r²SCAN gives NaHg intermetallic in Pm-3m, cubic a volume of 25 Å³/atom. As measured, NaHg (Cmcm) has a volume of 25.26 Å³/atom (diffraction).
PET-OMat-S (machine-learned potential) predicts that VRhPtPd in P4mm has a shear modulus (Hill average) of 78.98 GPa, a Young's modulus (Hill average) of 209.5 GPa, an elastic constant C11 of 353.7 GPa, an elastic constant C12 of 101.3 GPa, an elastic constant C13 of 149.2 GPa and an elastic constant C33 of 302.8 GPa.
MGGAC gives LaMn2SiN in Cmcm, orthorhombic (remark: doubtful: the gap is so narrow that the bands may be crossed or inverted) a calculated smallest direct gap of 0.195 eV.
rVV10 gives C6H11NO5 in P1, triclinic a bulk modulus of 25 GPa.
LDA gives VFe2 intermetallic in I4/mmm, tetragonal a density of states within about 0.2 eV of the Fermi level of 0.841 states/eV per atom, a mean Fermi velocity of 2.987 10⁵ m/s, a spin polarisation near the Fermi level of -0.97 % and a largest spin moment on one atom of 1.687 μB.
r²SCAN gives NbGeC2 in P3m1, trigonal a lattice constant a of 3.303 Å, a lattice constant c of 22.27 Å, a density of 5.984 g/cm³, a mean distance to the nearest neighbour of 2.025 Å, a shortest distance from C to its first shell of neighbours of 2.004 Å and a longest distance from C to its first shell of neighbours of 2.174 Å.
GGA-PBEsol gives MgTiIrGa in F-43m an electron effective mass of 0.89 m_e.
r²SCAN gives PuGe3 in Pm-3m (remark: not the ground state) a volume of 19 Å³/atom.
r²SCAN gives MgHgSe2 in Cm an energy relative to the Cm order of 1.481 meV/atom.
PET-OMAD-S (machine-learned potential) gives Mg3ZnPb2S4Se2 in P1 a bulk modulus of 47 GPa.
GGA-PBEsol gives Ba4Sr3MgGe4 in Pm (+2.25% biaxial strain in the (001) plane, other dimensions held) (remark: doubtful: the gap is so narrow that the bands may be crossed or inverted) a calculated band gap of 0.1 eV.
r²SCAN predicts that SnGe5SeTe5 in Cm, monoclinic (-1.5% uniaxial strain parallel to [001]) has a hole mass (harmonic mean over directions) of 0.187 m_e, an energy relative to the unstrained cell of 1.135 meV/atom and a uniaxial stress, positive in tension of -0.843 GPa.
r²SCAN predicts that Sn2BiAsSe2S3 in Cm has an onset of strong absorption (10 per μm) of 0.571 eV, a reflectance at 589 nm of 45.00 %, a refractive index at 589 nm of 3.610, a refractive index at 193 nm of 1.208 and an extinction coefficient at 193 nm of 1.700.
r²SCAN predicts that MoRu2Al6 intermetallic in Fmmm, orthorhombic (+0.5% isotropic strain within the (001) plane) has a density of states within about 0.2 eV of the Fermi level of 0.655 states/eV per atom, an energy relative to the unstrained cell of 0.683 meV/atom and a mean in-plane stress, positive in tension of 1.448 GPa.
HSE06 predicts that α-B in R-3m, rhombohedral (+2.4% isotropic strain within the (11-20) plane) has an electron effective mass of 0.58 m_e. As measured, unstrained B (β-rhombohedral, R-3m) has an electron mass of 4.5 m_e.
RPA@r2SCAN gives NiMoF6 in R-3 a formation energy of -2.3 eV/atom.
r²SCAN predicts that MgLi2SiSe4 in I-42m, tetragonal has a formation energy of -1.1 eV/atom.
r²SCAN gives Al3B3As4Sb2 in P3m1, trigonal a volume of 20 Å³/atom.
GGA-PBEsol gives CsSnTe2 in I4/mcm a density of states within about 0.2 eV of the Fermi level of 0.361 states/eV per atom.
SevenNet-0 (machine-learned potential) gives the aluminum gallium tin oxide AlGa3Sn4O14 in P1, triclinic a formation energy of -1.8 eV/atom.
GGA-PBEsol predicts that the tantalum chromium manganese oxide TaCr2MnO8 in Cm, monoclinic has a volume of 12 Å³/atom.
GGA-PBEsol predicts that Cu3Au-type Ni3In has a volume of 12 Å³/atom.
WC predicts that the gold germanide Au8Ge in I4/mmm, tetragonal (remark: doubtful) has a density of states within about 0.2 eV of the Fermi level of 0.322 states/eV per atom.
HSE06+D3 gives COSe in R3m, rhombohedral an electron effective mass of 1.40 m_e.